Computed values

Experimentally, CaFeOSe (Pnma) has a band gap of 1.83 eV (orthorhombic layered, corner-shared FeSe2O2 tetrahedra, single crystal, 300 K, single-crystal optical absorption). CaFeOSe [Pnma, No. 62] was studied in HSE06, where its calculated Eg equals 3.05 eV.
Hg3BeSe4 [I-42m] was studied in r2SCAN+rVV10, where its calculated Eg equals 0.28 eV.
Ca5Pt3 [I4/mcm] was studied in r2SCAN, where its calculated Eg equals 0.00 eV.
Within HSE06, BaMg2P2 [P-3m1, No. 164] is found to have a calculated Eg of 1.79 eV.